Relaxed structures from a DFT study of interstitial Au in GeO2 (P42/mnm)

They can include metastable forms and reference structures, such as a clean host or a free molecule. Learned potentials proposed many of the starting structures, and made any amorphous part.

A periodic cell (AuGe32O64, charge -1), relaxed in DD-RSH-CAM with forces of up to 0.19 eV/Å left:
97
Lattice="0 8.8233 -5.7402 8.8233 0 -5.7402 -8.8233 0 -5.7402" pbc="T T T"
O 0.809 7.929 -15.758
O -1.311 7.413 -14.355
O 1.338 5.739 -14.32
O 3.034 7.451 -14.346
Ge -0.007 8.813 -14.326
O -3.409 7.967 -13.022
O 0.864 3.571 -12.909
O -0.837 5.253 -12.895
Ge -2.163 6.583 -12.93
Ge 2.22 6.628 -12.897
O 0.852 7.96 -12.894
O 5.245 7.983 -12.923
O -1.339 3.071 -11.473
O 3.034 3.131 -11.456
Ge -4.4 4.418 -11.468
Ge 0.032 4.413 -11.465
Ge 4.409 4.43 -11.47
O -3.049 5.781 -11.479
O 1.369 5.779 -11.464
O 5.753 5.767 -11.477
O -1.352 7.482 -11.47
O 3.065 7.472 -11.474
O 7.418 7.461 -11.468
Ge -4.037 8.822 -11.528
O -5.799 7.104 -11.429
Ge 8.684 8.821 -11.415
O 0.979 1.5 -11.219
Ge -2.173 2.223 -10.055
O 5.258 7.971 -10.062
O -0.953 0.772 -9.987
Ge 2.156 2.235 -9.974
O -3.541 3.553 -10.046
O 0.867 3.639 -10.008
O 5.262 3.556 -10.038
O -5.226 5.256 -10.032
O -0.847 5.29 -10.047
O 3.575 5.29 -10.025
Ge -6.682 6.525 -10.012
Ge -2.177 6.619 -10.033
Ge 2.231 6.647 -10.027
Ge 6.602 6.596 -10.026
O -3.501 7.995 -9.995
O 0.856 7.978 -10.03
O 3.542 1.045 -9.774
O -2.863 1.335 -8.659
O -5.89 3.3 -8.732
Ge 4.357 0.044 -8.591
O -1.319 3.11 -8.622
O 2.987 3.15 -8.559
O 7.478 3.078 -8.586
Ge -4.388 4.438 -8.621
Ge -0.014 4.44 -8.594
Ge 4.407 4.391 -8.605
O 5.767 5.737 -8.607
O -3.055 5.779 -8.612
O 1.346 5.77 -8.605
O -1.349 7.477 -8.6
O 3.051 7.481 -8.574
O 1.286 1.387 -8.543
O -4.905 1.401 -7.723
Ge -6.456 2.375 -7.296
Ge -2.166 2.244 -7.218
Ge 2.182 2.228 -7.162
Ge 6.617 2.208 -7.167
O -3.546 3.589 -7.187
O 0.815 3.571 -7.168
O 5.272 3.556 -7.161
O 3.571 5.223 -7.184
O -5.249 5.283 -7.168
O -0.887 5.282 -7.181
Ge 2.179 6.474 -7.152
Ge -2.224 6.627 -7.182
O -0.839 0.847 -7.15
O 3.548 0.875 -7.135
O 0.755 7.918 -7.149
Au -6.276 0.293 -6.212
Ge 4.411 0.02 -5.759
Ge 0.01 0.007 -5.725
O -2.924 1.407 -5.737
O 1.337 1.368 -5.743
O 5.789 1.358 -5.747
O -1.36 3.096 -5.744
O 3.035 3.087 -5.745
Ge -0.051 4.397 -5.733
O 1.243 5.67 -5.723
O 3.56 0.865 -4.394
O -0.838 0.866 -4.29
Ge -2.17 2.241 -4.274
Ge 2.192 2.216 -4.335
O 0.79 3.535 -4.308
O -0.888 5.251 -4.282
Ge 0.009 0.022 -2.852
Ge 4.449 0.05 -2.935
O -3.018 1.371 -2.857
O 1.36 1.387 -2.905
Ge 0 4.396 -2.866
O -0.87 0.853 -1.428

A periodic cell (AuGe32O64, charge +3), relaxed in HSE06 with forces of up to 0.13 eV/Å left:
97
Lattice="0 8.8233 -5.7402 8.8233 0 -5.7402 -8.8233 0 -5.7402" pbc="T T T"
O 0.831 8.034 -15.755
O 1.126 5.837 -14.329
O -1.378 7.457 -14.329
Ge -0.057 8.815 -14.329
O 0.854 3.588 -12.885
O -0.945 5.215 -12.871
Ge -2.255 6.595 -12.899
O 5.236 7.947 -12.902
O -3.594 7.959 -12.882
O 0.831 8.034 -12.903
Ge 1.987 6.663 -12.79
O 3.276 5.225 -12.482
O -1.362 2.981 -11.456
Ge -0.071 4.377 -11.451
O 5.733 5.776 -11.488
O -5.852 7.49 -11.475
O -1.34 7.487 -11.492
Ge -4.489 8.782 -11.455
Ge 4.334 8.783 -11.463
O 1.309 1.359 -11.447
Ge 4.399 4.385 -11.377
O -3.091 5.776 -11.429
O 1.146 5.844 -11.375
O 2.97 7.491 -11.442
O 7.484 7.487 -11.426
O -5.547 5.225 -10.437
Ge -2.247 1.999 -10.117
O -3.495 3.494 -10.092
Ge -6.836 6.662 -10.128
Ge -2.163 6.733 -10.071
O -0.879 0.831 -10.026
Ge 2.186 2.174 -10.008
O 0.827 3.561 -10.018
O 5.267 3.555 -10.001
O -0.981 5.194 -9.966
O 3.509 5.251 -9.984
Ge 2.183 6.631 -10.012
Ge 6.568 6.595 -10.018
O -3.588 7.947 -10.016
O 0.841 8.001 -10.01
O 5.229 7.959 -10.036
Ge 4.475 0.035 -8.589
O -3.083 1.309 -8.589
O 1.277 1.361 -8.589
O 5.745 1.359 -8.589
O -5.749 3 -8.588
O 3.047 3.018 -8.589
O 7.463 3.036 -8.589
O -1.469 3.074 -8.589
Ge -2.89 4.179 -8.589
Ge 4.371 4.414 -8.589
Ge 8.742 4.396 -8.589
Ge 0.115 4.464 -8.589
Au -5.434 4.931 -8.591
O 1.313 5.812 -8.589
O 5.72 5.761 -8.589
O -3.053 5.892 -8.589
O -5.71 7.065 -8.589
O -1.338 7.51 -8.589
O 3.03 7.468 -8.589
Ge 4.359 8.794 -8.589
O 3.479 0.743 -7.202
O -5.296 0.843 -7.154
O -0.879 0.831 -7.152
Ge 2.186 2.174 -7.17
Ge 6.61 2.203 -7.168
O 0.827 3.561 -7.159
O 5.267 3.555 -7.176
O -0.981 5.194 -7.212
O 3.509 5.251 -7.194
Ge 2.183 6.631 -7.166
O 0.841 8.001 -7.168
Ge -2.247 1.999 -7.061
Ge -6.649 2.189 -7.129
O -3.495 3.494 -7.086
Ge -2.163 6.733 -7.107
Ge 8.819 0.025 -5.753
O 5.701 1.294 -5.784
O 3.095 2.965 -5.755
Ge 4.399 4.385 -5.801
O 1.146 5.844 -5.803
Ge -0.005 0.025 -5.684
O -3.123 1.294 -5.653
O 1.309 1.359 -5.73
O -5.728 2.965 -5.683
O -1.363 2.981 -5.722
Ge -0.071 4.376 -5.726
O 3.529 0.843 -4.283
O -0.886 0.854 -4.278
Ge -2.213 2.203 -4.269
Ge 2.174 2.189 -4.308
O 0.854 3.587 -4.292
O -0.945 5.215 -4.307
O -5.344 0.743 -4.236
Ge 0.007 0.036 -2.849
O 1.325 1.378 -2.849
O -0.887 0.854 -1.419

A periodic cell (AuGe32O64, charge +2, net moment 1 μB), relaxed in HSE06 with forces of up to 0.32 eV/Å left:
97
Lattice="0 8.8233 -5.7402 8.8233 0 -5.7402 -8.8233 0 -5.7402" pbc="T T T"
O 0.829 7.932 -15.806
O -1.349 7.427 -14.381
Ge -4.335 8.767 -14.357
Ge -0.007 8.788 -14.381
Ge -2.212 6.597 -12.968
O 0.796 7.832 -12.985
O 5.277 7.92 -12.951
O 0.865 3.559 -12.938
O -0.876 5.255 -12.901
Ge 2.225 6.576 -12.937
O -3.546 7.92 -12.923
Ge -0.092 8.693 -11.582
O -1.332 3.031 -11.501
Ge 0.024 4.375 -11.489
O 1.382 5.721 -11.503
O -3.056 5.754 -11.491
O -5.75 7.413 -11.485
O -1.385 7.419 -11.507
O 3.05 7.476 -11.496
Ge -4.394 8.803 -11.492
Ge 4.489 8.766 -11.517
O 1.352 1.309 -11.447
O -0.857 0.807 -10.066
Ge -2.174 2.159 -10.065
Ge 2.211 2.167 -10.069
O -3.541 3.539 -10.066
O 0.874 3.536 -10.067
O 5.29 3.526 -10.066
O -5.367 5.057 -10.066
O -0.846 5.245 -10.067
O 3.583 5.243 -10.066
Ge -2.192 6.583 -10.068
Ge 2.233 6.559 -10.066
Ge 6.618 6.586 -10.068
Ge -6.683 6.667 -10.065
O -3.544 7.925 -10.067
O 0.807 7.88 -10.066
O 5.31 7.888 -10.067
O 1.354 1.312 -8.687
O 3.079 3.035 -8.656
Ge 4.434 4.387 -8.653
O -3.03 1.329 -8.621
O -1.331 3.032 -8.632
Ge 0.024 4.375 -8.645
Ge 8.739 4.442 -8.582
O -7.45 5.693 -8.647
O 1.381 5.721 -8.631
O 5.778 5.72 -8.631
O -3.054 5.755 -8.643
O -5.748 7.414 -8.649
O -1.387 7.418 -8.627
O 3.051 7.478 -8.637
Ge -0.092 8.691 -8.552
Ge -4.394 8.802 -8.642
O -5.665 3.108 -8.487
Ge -4.236 4.402 -8.535
Ge 2.219 2.167 -7.288
O -5.218 0.833 -7.185
O -0.922 0.754 -7.233
O 3.604 0.833 -7.209
Ge -2.17 2.155 -7.197
Ge 6.654 2.155 -7.199
O 5.341 3.526 -7.249
O 0.866 3.561 -7.196
O -5.201 5.264 -7.179
O -0.876 5.255 -7.232
O 3.622 5.264 -7.215
Ge -2.211 6.597 -7.163
Ge 2.225 6.576 -7.199
Ge -6.603 2.168 -7.101
O -3.482 3.526 -7.144
O 0.794 7.83 -7.147
O 1.248 1.203 -6.162
O 3.16 3.108 -5.905
Ge 4.587 4.402 -5.858
O -3.019 1.309 -5.751
O 5.794 1.33 -5.772
O -1.309 3.012 -5.761
Ge -0.085 4.442 -5.812
O -3.047 5.719 -5.762
O -1.349 7.429 -5.753
Ge -0.008 8.787 -5.752
O -5.743 3.038 -5.737
Ge -4.389 4.388 -5.74
O 1.374 5.694 -5.746
O -5.246 0.821 -4.326
O -0.792 0.814 -4.326
O 3.811 0.844 -4.327
Au 1.818 1.152 -4.33
Ge -2.188 2.172 -4.325
Ge 2.494 3.458 -4.327
O 0.773 3.62 -4.327
O -0.887 5.251 -4.327
O -3.02 1.308 -2.902
O -1.308 3.013 -2.893
O 1.252 1.2 -2.488
O -0.92 0.755 -1.42

A periodic cell (AuGe32O64, charge +3), relaxed in DD-RSH-CAM with forces of up to 0.15 eV/Å left:
97
Lattice="0 8.8233 -5.7402 8.8233 0 -5.7402 -8.8233 0 -5.7402" pbc="T T T"
O 0.822 8.025 -15.757
O 1.123 5.824 -14.329
O -1.385 7.457 -14.329
Ge -0.057 8.811 -14.329
O 0.841 3.582 -12.883
O -0.94 5.217 -12.868
Ge -2.256 6.595 -12.899
O 5.236 7.95 -12.908
O -3.601 7.959 -12.882
O 0.822 8.025 -12.901
Ge 1.985 6.66 -12.789
O 3.283 5.223 -12.485
O -1.367 2.984 -11.456
O 5.738 5.778 -11.487
O -5.857 7.489 -11.474
O -1.349 7.488 -11.487
Ge -4.487 8.781 -11.454
Ge 4.336 8.781 -11.464
O 1.313 1.353 -11.444
Ge -0.069 4.38 -11.45
Ge 4.391 4.385 -11.373
O -3.086 5.778 -11.431
O 1.164 5.839 -11.377
O 2.966 7.49 -11.444
O 7.474 7.488 -11.431
O -5.54 5.223 -10.433
Ge -2.241 1.999 -10.12
O -3.49 3.497 -10.096
Ge -6.839 6.66 -10.128
Ge -2.165 6.728 -10.07
O -0.876 0.83 -10.025
Ge 2.184 2.174 -10.007
O 0.819 3.563 -10.013
O 5.258 3.555 -10.002
O -0.958 5.207 -9.971
O 3.515 5.253 -9.981
Ge 2.183 6.636 -10.01
Ge 6.568 6.595 -10.019
O -3.588 7.95 -10.009
O 0.833 8.001 -10.011
O 5.223 7.959 -10.036
Ge 4.496 0.058 -8.589
O -3.073 1.311 -8.589
O 1.287 1.354 -8.589
O 5.761 1.369 -8.589
O -5.781 3.006 -8.588
O 3.038 3.017 -8.589
O 7.455 3.042 -8.589
O -1.488 3.086 -8.589
Ge -2.907 4.164 -8.589
Ge 4.372 4.415 -8.589
Ge 8.738 4.398 -8.589
Ge 0.12 4.476 -8.589
Au -5.45 4.933 -8.589
O 1.324 5.812 -8.589
O 5.727 5.762 -8.589
O -3.021 5.866 -8.589
O -5.729 7.041 -8.589
O -1.349 7.51 -8.589
O 3.025 7.472 -8.589
Ge 4.36 8.796 -8.589
O -5.291 0.842 -7.152
O -0.876 0.83 -7.153
O 3.497 0.75 -7.201
Ge 2.184 2.174 -7.17
Ge 6.615 2.208 -7.165
O 0.82 3.563 -7.164
O 5.258 3.555 -7.175
O -0.958 5.207 -7.208
O 3.515 5.253 -7.197
Ge 2.183 6.636 -7.168
O 0.833 8.001 -7.167
Ge -2.241 1.998 -7.058
Ge -6.656 2.183 -7.128
O -3.49 3.497 -7.082
Ge -2.165 6.729 -7.108
Ge 8.816 0.023 -5.753
O 5.713 1.293 -5.782
O 3.078 2.968 -5.753
Ge 4.391 4.386 -5.805
O 1.164 5.839 -5.801
Ge -0.007 0.023 -5.684
O -3.111 1.294 -5.655
O 1.314 1.353 -5.734
O -5.745 2.968 -5.684
O -1.367 2.984 -5.722
Ge -0.069 4.38 -5.728
O 3.533 0.843 -4.285
O -0.879 0.856 -4.279
Ge -2.208 2.208 -4.272
Ge 2.167 2.183 -4.309
O 0.841 3.582 -4.295
O -0.94 5.217 -4.31
O -5.326 0.75 -4.236
Ge 0.003 0.034 -2.849
O 1.328 1.371 -2.849
O -0.879 0.856 -1.419

A periodic cell (AuGe32O64, charge +5), relaxed in r2SCAN with forces of up to 0.42 eV/Å left:
97
Lattice="0 8.8233 -5.7402 8.8233 0 -5.7402 -8.8233 0 -5.7402" pbc="T T T"
O 0.983 8.069 -15.943
O -1.291 7.46 -14.385
O 1.292 5.8 -14.339
Ge -2.169 6.487 -12.991
O -3.534 7.901 -13.009
O 0.844 3.637 -12.935
O -0.837 5.285 -12.907
Ge 2.201 6.646 -12.911
O 0.834 7.999 -12.915
O 5.257 7.978 -12.933
O 1.23 1.59 -11.482
O -1.327 3.043 -11.481
O 3.04 3.159 -11.481
Ge -0.004 4.43 -11.481
Ge 4.382 4.486 -11.481
O -3.043 5.766 -11.481
O 1.324 5.803 -11.481
O 5.719 5.782 -11.481
O -5.571 7.164 -11.48
O 3.048 7.504 -11.48
O -1.51 7.612 -11.481
Ge -3.091 8.624 -11.48
Ge 8.488 8.82 -11.48
O 5.259 3.59 -10.066
O -0.837 5.285 -10.055
Ge 2.201 6.646 -10.05
O -0.907 0.855 -10.005
Ge -2.247 2.224 -10.044
Ge 2.194 2.432 -9.984
O -3.521 3.558 -10.035
O 0.844 3.636 -10.027
O -5.225 5.194 -10.042
O 3.531 5.296 -10.017
Ge -6.568 6.391 -10.004
Ge -2.169 6.487 -9.97
Ge 6.568 6.606 -10.044
O -3.533 7.9 -9.952
O 0.834 7.999 -10.046
O 5.257 7.979 -10.029
O -5.724 3.086 -8.65
O -5.791 7.484 -8.666
Ge 4.368 0.017 -8.598
Ge -0.02 0.076 -8.561
O -3.11 1.377 -8.561
O 1.312 1.41 -8.62
O -1.333 3.076 -8.64
O 3.098 3.086 -8.572
O 7.49 3.076 -8.582
Ge -4.387 4.402 -8.592
Ge -0.022 4.434 -8.583
Ge 4.436 4.401 -8.63
O -3.068 5.735 -8.588
O 5.755 5.735 -8.634
O 1.293 5.799 -8.622
O -1.291 7.46 -8.576
O 3.032 7.485 -8.554
O 3.523 0.863 -7.181
Ge 2.208 2.229 -7.164
Ge 6.576 2.224 -7.178
Ge -2.19 2.338 -7.206
Ge -6.629 2.434 -7.238
O -3.565 3.591 -7.155
O 0.868 3.583 -7.179
O 5.303 3.558 -7.187
O 3.601 5.193 -7.18
O -5.292 5.296 -7.204
O -0.884 5.28 -7.169
Ge 2.257 6.389 -7.217
Ge -2.256 6.606 -7.177
O -5.351 0.947 -7.142
O -0.929 0.871 -7.139
O 0.984 8.07 -7.018
Au -6.434 0.044 -5.736
Ge 4.398 0.002 -5.741
Ge 0.085 0.09 -5.741
O 5.769 1.329 -5.741
O 1.344 1.399 -5.741
O -3.105 1.518 -5.741
O -1.334 3.101 -5.741
O 3.087 3.06 -5.741
Ge 4.46 4.35 -5.741
Ge -0.017 4.417 -5.741
O 1.328 5.739 -5.741
O -1.396 7.421 -5.741
O -5.348 0.948 -4.34
O -0.929 0.871 -4.343
O 3.523 0.862 -4.3
Ge 2.208 2.229 -4.318
Ge -2.19 2.337 -4.276
O 0.868 3.583 -4.302
O -0.884 5.279 -4.312
Ge 4.367 0.018 -2.883
Ge -0.02 0.077 -2.92
O -3.109 1.377 -2.92
O 1.312 1.41 -2.861
Ge -0.022 4.434 -2.898
O -0.906 0.855 -1.476

A periodic cell (AuGe32O64, charge +4, atomic moments summing to 0.9 μB), relaxed in r2SCAN with forces of up to 0.19 eV/Å left:
97
Lattice="0 8.8233 -5.7402 8.8233 0 -5.7402 -8.8233 0 -5.7402" pbc="T T T"
O 0.865 7.933 -15.761
O 1.209 5.738 -14.426
O -1.344 7.444 -14.342
O 0.664 3.455 -12.917
Au 2.211 4.628 -12.92
O -0.917 5.236 -12.918
Ge -2.235 6.572 -12.918
O -3.538 7.903 -12.917
O 0.728 7.917 -12.92
Ge 2.447 7.881 -12.921
O 5.301 7.965 -12.916
O -1.388 3.034 -11.462
O -3.055 5.721 -11.456
O 1.277 5.697 -11.481
O -5.74 7.425 -11.466
O -1.34 7.447 -11.501
Ge -4.372 8.743 -11.476
Ge -0.168 4.386 -11.424
O 3.167 7.471 -11.381
O -0.854 0.853 -10.079
O -3.555 3.486 -10.056
O 0.84 3.5 -10.054
O 3.572 5.204 -10.095
Ge -6.635 6.544 -10.065
Ge -2.153 6.615 -10.065
O -3.481 7.931 -10.072
O 0.869 7.917 -10.086
Ge -2.197 2.169 -10.02
Ge 2.207 2.177 -10.026
O 5.29 3.493 -10.023
O -5.252 5.212 -9.996
O -0.858 5.27 -10.008
Ge 2.205 6.539 -10.04
Ge 6.658 6.615 -10.038
O 5.333 7.943 -10.026
Ge -0.087 0.004 -8.653
Ge 8.652 4.402 -8.68
O -5.654 7.449 -8.709
O -3.046 1.299 -8.607
O 1.376 1.268 -8.59
O 5.777 1.351 -8.598
O -1.344 3.045 -8.613
O 3.083 3.007 -8.6
Ge -4.171 4.437 -8.644
Ge 0.01 4.382 -8.607
Ge 4.422 4.386 -8.602
O 1.369 5.706 -8.613
O 5.762 5.728 -8.637
O -2.956 5.778 -8.62
O 3.086 7.427 -8.636
O -1.313 7.485 -8.62
Ge 4.451 8.747 -8.614
Ge 0.028 8.772 -8.61
O -5.807 3.15 -8.464
O 3.447 0.658 -7.175
O -5.196 0.759 -7.179
O -0.86 0.847 -7.18
Ge -6.548 1.898 -7.152
Ge -2.184 2.158 -7.177
Ge 6.643 2.193 -7.179
Ge 2.152 2.258 -7.177
O -3.499 3.503 -7.174
O 0.843 3.522 -7.181
O 5.271 3.518 -7.172
O 3.558 5.232 -7.176
O -0.829 5.257 -7.184
O -4.897 5.447 -7.165
Ge -2.114 6.633 -7.177
Ge 2.233 6.584 -7.182
O 0.906 7.95 -7.18
O 1.373 1.265 -5.766
O 5.774 1.356 -5.757
O -5.752 3.025 -5.795
Ge 0.006 4.384 -5.76
O 1.362 5.707 -5.759
Ge -0.086 0.002 -5.709
Ge 4.573 0.018 -5.666
O -7.456 1.283 -5.712
O -3.043 1.296 -5.742
O -1.338 3.034 -5.745
O 3.073 3.013 -5.743
Ge -4.179 4.417 -5.7
Ge 4.417 4.391 -5.744
O -2.968 5.777 -5.739
O -1.316 7.484 -5.737
Ge 0.017 8.778 -5.748
O -0.889 5.249 -4.367
O -5.22 0.848 -4.321
O -0.837 0.854 -4.274
O 3.604 0.886 -4.275
Ge -2.191 2.167 -4.329
Ge 2.179 2.178 -4.333
O 0.834 3.499 -4.305
Ge -4.242 0.002 -2.949
O 1.394 1.296 -2.888
O -1.379 3.034 -2.889
O -0.814 0.857 -1.441

A periodic cell (AuGe32O64, charge +2, atomic moments summing to 0.9 μB), relaxed in r2SCAN with forces of up to 0.22 eV/Å left:
97
Lattice="0 8.8233 -5.7402 8.8233 0 -5.7402 -8.8233 0 -5.7402" pbc="T T T"
O 0.805 8.003 -15.765
O 1.259 5.808 -14.329
O 3.021 7.41 -14.329
O -1.37 7.465 -14.329
Ge -0.034 8.811 -14.329
Ge 4.375 8.804 -14.33
O 0.873 3.57 -12.9
O -0.902 5.239 -12.893
Ge -2.24 6.594 -12.904
O -3.579 7.947 -12.893
O 5.216 7.923 -12.895
O 0.805 8.003 -12.893
Ge 2.074 6.704 -12.814
O 3.404 5.381 -12.49
O -1.347 2.997 -11.477
Ge -0.045 4.389 -11.46
O -3.064 5.744 -11.452
O 5.76 5.744 -11.465
O -5.861 7.542 -11.498
O -1.356 7.496 -11.498
Ge -4.465 8.788 -11.456
Ge 4.359 8.789 -11.463
O 1.298 1.341 -11.445
O 3.049 3.021 -11.446
Ge 4.382 4.392 -11.368
O 1.199 5.819 -11.407
O 2.962 7.545 -11.419
O 7.467 7.496 -11.42
O -5.423 5.378 -10.429
O -3.519 3.443 -10.18
Ge -2.221 2.033 -10.117
Ge -6.751 6.704 -10.102
Ge -2.176 6.706 -10.071
O -0.862 0.853 -10.014
Ge 2.182 2.188 -10.016
O 0.799 3.533 -10.009
O 5.254 3.533 -9.994
O -0.946 5.231 -10.004
O 3.513 5.268 -9.973
Ge 2.17 6.622 -10.012
Ge 6.583 6.594 -10.013
O -3.607 7.923 -10.024
O 5.244 7.946 -10.025
O 0.818 7.963 -10.016
O -3.087 1.331 -8.589
O 1.302 1.341 -8.589
O 5.727 1.318 -8.589
O -5.743 2.804 -8.588
O 3.032 3.047 -8.589
O 7.462 3.035 -8.59
O -1.556 3.159 -8.589
Ge -3.171 4.136 -8.589
Ge 4.375 4.405 -8.588
Ge 8.77 4.387 -8.589
Ge 0.042 4.462 -8.589
Au -5.457 4.803 -8.586
O 5.735 5.739 -8.589
O 1.306 5.783 -8.589
O -3.024 5.879 -8.589
O -1.356 7.508 -8.588
O 3.019 7.478 -8.589
Ge 4.366 8.792 -8.589
O 3.504 0.819 -7.166
O -0.863 0.853 -7.164
Ge 2.183 2.188 -7.162
Ge 6.595 2.182 -7.179
O 0.8 3.534 -7.169
O 5.254 3.531 -7.183
O -0.947 5.231 -7.174
O 3.512 5.268 -7.203
Ge 2.17 6.622 -7.166
O 0.818 7.963 -7.162
O -5.289 0.831 -7.145
Ge -2.222 2.032 -7.061
Ge -6.668 2.136 -7.135
Ge -2.177 6.705 -7.106
O -3.519 3.442 -6.997
O 5.729 1.269 -5.778
Ge 4.383 4.392 -5.81
O 1.198 5.82 -5.77
Ge -0.017 0.006 -5.693
Ge 8.806 0.005 -5.745
O -3.095 1.27 -5.66
O 1.299 1.341 -5.733
O -1.347 2.997 -5.701
O 3.049 3.021 -5.731
Ge -0.045 4.389 -5.719
O -5.319 0.818 -4.272
O -0.898 0.844 -4.285
O 3.536 0.832 -4.294
Ge 2.155 2.136 -4.301
Ge -2.229 2.182 -4.26
O 0.873 3.571 -4.277
O -0.902 5.239 -4.285
Ge -0.026 0.002 -2.849
O 1.276 1.317 -2.848
O -0.898 0.843 -1.414

A periodic cell (AuGe32O64, charge +1), relaxed in r2SCAN with forces of up to 0.47 eV/Å left:
97
Lattice="0 8.8233 -5.7402 8.8233 0 -5.7402 -8.8233 0 -5.7402" pbc="T T T"
O 0.844 7.95 -15.789
O 1.332 5.77 -14.353
Ge -0.015 8.812 -14.356
Ge -0.046 4.457 -14.315
O -1.352 7.464 -14.348
Ge -4.163 8.82 -14.346
O 5.263 7.922 -12.956
O 0.865 3.638 -12.895
O -0.879 5.289 -12.894
Ge -2.205 6.606 -12.92
Ge 2.206 6.63 -12.922
O -3.546 7.934 -12.891
O 0.858 7.969 -12.914
O 1.327 1.337 -11.465
O -1.335 3.077 -11.494
Ge -4.382 4.438 -11.5
Ge -0.015 4.426 -11.467
O 1.346 5.749 -11.502
O -3.073 5.755 -11.488
O -5.779 7.48 -11.496
O -1.385 7.479 -11.49
O 3.056 7.489 -11.452
Ge -0.042 8.819 -11.499
Ge 4.514 8.77 -11.531
Ge 8.8 8.799 -11.475
Ge -2.182 2.222 -10.068
Ge 2.188 2.202 -10.054
O -3.572 3.54 -10.054
O 5.261 3.537 -10.051
O 0.861 3.561 -10.054
O -5.304 5.245 -10.065
O 3.554 5.224 -10.057
Ge 2.204 6.499 -10.062
Ge -6.632 6.623 -10.051
Ge -2.237 6.607 -10.064
O 0.685 7.817 -10.061
O 5.323 7.871 -10.059
O -3.579 7.961 -10.063
O -0.867 0.845 -10.048
O -0.871 5.278 -10.048
Ge 6.632 6.569 -10.048
O 1.329 1.333 -8.639
O -2.954 1.354 -8.591
O 3.056 3.049 -8.621
O -5.825 3.131 -8.599
O -1.339 3.082 -8.623
O 7.464 3.074 -8.607
Ge -4.414 4.423 -8.615
Ge -0.004 4.402 -8.623
Ge 4.412 4.394 -8.612
O -3.091 5.74 -8.631
O 1.335 5.73 -8.609
O 5.763 5.73 -8.603
O -1.429 7.431 -8.612
O 3.097 7.388 -8.632
O -5.764 7.476 -8.622
Ge -0.207 8.782 -8.56
O -0.877 0.848 -7.186
O 3.556 0.836 -7.173
O -5.23 0.874 -7.204
Ge -2.173 2.232 -7.167
Ge 2.184 2.171 -7.225
Ge 6.611 2.214 -7.185
O -3.57 3.531 -7.195
O 5.269 3.548 -7.181
O 0.85 3.574 -7.182
O -5.269 5.283 -7.172
O -0.887 5.272 -7.208
O 3.555 5.275 -7.188
Ge -2.241 6.572 -7.173
Ge 2.188 6.597 -7.176
O 0.821 7.943 -7.195
Ge -6.672 2.244 -7.139
O 5.811 1.347 -5.771
O -3.062 1.351 -5.752
O 1.251 1.437 -5.819
O 3.087 3.108 -5.836
Ge -4.412 4.385 -5.755
Ge -0.053 4.459 -5.781
Ge -4.435 0.018 -5.744
O -5.766 3.057 -5.743
O -1.354 3.083 -5.736
O -3.073 5.715 -5.747
O 1.328 5.756 -5.746
O -1.347 7.419 -5.749
O 4.027 0.98 -4.381
Ge 2.155 2.594 -4.421
O -0.895 0.848 -4.312
O -5.287 0.865 -4.315
Ge -2.226 2.206 -4.307
O 0.76 3.646 -4.312
O -0.88 5.271 -4.302
Au 2.254 0.473 -3.655
Ge -4.429 0.006 -2.894
O -3.078 1.344 -2.879
O 0.882 1.53 -2.569
O -1.033 0.742 -1.37

A periodic cell (AuGe32O64, charge +4, atomic moments summing to 0.9 μB), relaxed in r2SCAN with forces of up to 0.18 eV/Å left:
97
Lattice="0 8.8233 -5.7402 8.8233 0 -5.7402 -8.8233 0 -5.7402" pbc="T T T"
O 0.848 7.97 -15.864
O -1.346 7.428 -14.371
O 1.287 5.741 -14.332
Ge -2.192 6.461 -12.986
O -3.575 7.857 -13.028
O 0.826 3.584 -12.936
O -0.852 5.256 -12.903
Ge 2.181 6.608 -12.908
O 0.799 7.946 -12.903
O 5.219 7.94 -12.938
O 1.239 1.535 -11.482
O -1.35 3.023 -11.483
O 3.026 3.12 -11.482
Ge -0.013 4.387 -11.482
Ge 4.373 4.437 -11.483
O -3.065 5.731 -11.481
O 5.704 5.743 -11.482
O 1.317 5.752 -11.48
O -5.577 7.111 -11.478
O 7.376 7.41 -11.482
O 3.026 7.468 -11.482
O -1.567 7.602 -11.481
Ge -3.202 8.567 -11.484
Au -6.414 8.822 -11.486
Ge 4.377 8.793 -11.484
Ge 8.51 8.767 -11.469
Ge -2.257 2.188 -10.053
O 5.243 3.54 -10.065
O -0.85 5.259 -10.062
Ge 2.183 6.61 -10.053
O 0.802 7.951 -10.056
O -0.919 0.835 -10.016
Ge 2.184 2.376 -9.984
O -3.548 3.524 -10.043
O 0.826 3.588 -10.027
O -5.253 5.177 -10.04
O 3.521 5.261 -10.024
Ge -6.612 6.386 -10.007
Ge -2.184 6.466 -9.977
Ge 6.543 6.578 -10.04
O 5.218 7.941 -10.03
O -3.566 7.858 -9.936
O -5.771 3.089 -8.666
O -5.829 7.458 -8.659
Ge -0.024 0.004 -8.588
Ge 4.33 0.004 -8.597
O -3.103 1.339 -8.587
O 1.304 1.362 -8.622
O -1.359 3.061 -8.645
O 3.061 3.071 -8.569
O 7.465 3.054 -8.579
Ge -4.41 4.37 -8.598
Ge -0.041 4.401 -8.586
Ge 4.416 4.362 -8.63
O -3.079 5.693 -8.595
O 1.284 5.75 -8.626
O 5.739 5.688 -8.631
O -1.327 7.43 -8.583
O 2.998 7.459 -8.564
O -0.925 0.843 -7.162
O 3.502 0.84 -7.17
O -5.297 0.974 -7.228
Ge 2.177 2.195 -7.169
Ge 6.565 2.183 -7.173
Ge -2.199 2.282 -7.218
Ge -6.629 2.378 -7.246
O -3.583 3.541 -7.164
O 0.836 3.545 -7.178
O 5.277 3.521 -7.182
O 3.574 5.168 -7.189
O -5.301 5.265 -7.2
O -0.904 5.254 -7.17
Ge 2.225 6.377 -7.214
Ge -2.279 6.579 -7.182
O 0.91 7.999 -7.053
Ge 0.038 0.059 -5.742
O 5.745 1.296 -5.744
O 1.317 1.361 -5.743
O -3.094 1.458 -5.742
O 3.047 3.038 -5.746
O -1.363 3.063 -5.744
Ge 4.424 4.327 -5.742
Ge -0.048 4.385 -5.742
O 1.302 5.702 -5.742
O -0.925 0.845 -4.322
O 3.503 0.844 -4.324
O -5.321 0.935 -4.298
Ge 2.179 2.199 -4.322
Ge -2.199 2.282 -4.27
O 0.833 3.543 -4.309
O -0.904 5.253 -4.312
Ge -0.021 0.018 -2.895
Ge 4.333 0.013 -2.894
O -3.111 1.337 -2.904
O 1.304 1.366 -2.865
Ge -0.04 4.398 -2.897
O -0.912 0.825 -1.458
